Compound, Symmetry, System, Theory, Remark, Result, experimental value
BN, P-6m2, "sheet, 1 layer", HSE06, -, electron affinity (EA) 1.0 eV, "BN (cubic, F-43m): electron affinity -0.3 eV"
ordered In₀.₄Ga₀.₂Al₀.₄N, No. 160, "neutral Al antisite on the In site (site 1 of 2), 30-atom cell", HSE06@PBE, -, calculated largest energy gap near the Fermi level 1.915 eV; calculated ε(lowest unoccupied) − ε(highest occupied) 1.915 eV, -
K₄PtNiH₄, No. 123, -, HSEsol, -, calculated energy gap 0.6 eV, -
ZnPb, No. 221, "Ag at the Zn position, 1 in 16", AM05, -, mean density of states in a window of roughly ±0.4 eV centred on EF 0.437 states/eV per atom, -
rock-salt CdS(110), No. 225, 5.7 Å film, r2SCAN, doubtful: it includes the strain energy of another functional's geometry, surface energy γ 0.9 J m-2, -
rutile-type RuO₂, -, -, PBE, -, mean density of states in a window of roughly ±0.4 eV centred on EF 0.644 states/eV per atom, -
ordered Sb₂S₀.₅SeTe₁.₅, No. 8, "2D sheet, 1 layer", HSE06@PBE, -, calculated minimum vertical band gap 1.293 eV, -
ZnSe, No. 136, -, SevenNet-l3i5 (machine-learned potential), -, mean atomic volume 25 Å^3/atom, ZnSe (F-43m): volume 22.76 Å³/atom (diffraction)
ordered Hf₀.₂₅Zr₀.₇₅Se₂, No. 164, "2D sheet, 1 layer", rev-vdW-DF2, -, calculated minimum vertical band gap 0.384 eV, -
Hf₂ZrSeS₅, -, 2D sheet, PBE, doubtful: it includes the strain energy of another functional's geometry, mixing enthalpy ΔH_mix with respect to Hf₃SeS₅ and Zr₃SeS₅ in the same 2D structure 0.424 meV atom⁻¹, -
Zr3CN2, Immm, -, PBE, doubtful: it includes the strain energy of another functional's geometry, heat of formation -1.5 eV per atom, -
HfTi2N3, P-3m1, -, MS2, -, mean density of states in a window of roughly ±0.4 eV centred on EF 0.371 states/eV per atom, -
orthorhombic perovskite YScO₃(100), -, 5.7 Å film, PBE, -, mean NN distance 2.041 Å; film thickness (nucleus to nucleus) 4.599 Å; minimum atomic pair distance r_min 1.978 Å, -
ordered NiGe₀.₅Si₀.₅(110), No. 25, 9.0 Å film, PBEsol, -, work function φ 4.8 eV, -
NiCoB₂(001), No. 11, 16.0 Å film, LDA, -, work function φ 5.0 eV, -
zinc-blende MgTe(110), -, 20.7 Å film, LDA, -, E_vac − E_VBM 6.0 eV, -
ordered Na₀.₇₅Li₁.₂₅Se, No. 215, -, PBE, -, static relative permittivity 10, -
Mg6CdHgF16, C2/m, -, SevenNet-l3i5 (machine-learned potential), -, heat of formation -3.1 eV per atom, -
SrZrB4C4, P4/m, "Ba substituting for Sr, 1 in 4", PBEsol, doubtful, energy of substitution 1.2 eV, -
PdNi(11-20), No. 166, 9.3 Å film, PBEsol, -, mean NN distance 2.500 Å; film thickness (nucleus to nucleus) 8.005 Å; minimum atomic pair distance r_min 2.407 Å, -
HfZrSi2, -, "(010) film, about 11 Å thick (on the ordered crystal's own axes), with Ti for the outermost Zr", r2SCAN, -, mean density of states in a window of roughly ±0.2 eV centred on EF 0.481 states/eV per atom; spin polarization ratio near the Fermi energy -11.23 %; largest atomic spin magnetic moment 0.771 μB, -
ordered Ga₀.₅Al₀.₅P₀.₇₅As₀.₂₅, No. 8, -, r2SCAN, -, heat of formation -0.6 eV per atom, -
CrCo2Si, Fm-3m, "Nb substituting for Cr, 1 in 8", r2SCAN, -, "lattice constant a 5.627 Å; ⟨dNN⟩ (dopant site, 8-fold coordination) 2.461 Å; volume change per atom 2.071 %", -
quartz (SiO₂), No. 152, "Ge at the Si position, 1 in 9", MACE-MPA-0 (machine-learned potential), -, energy of substitution 3.7 eV, -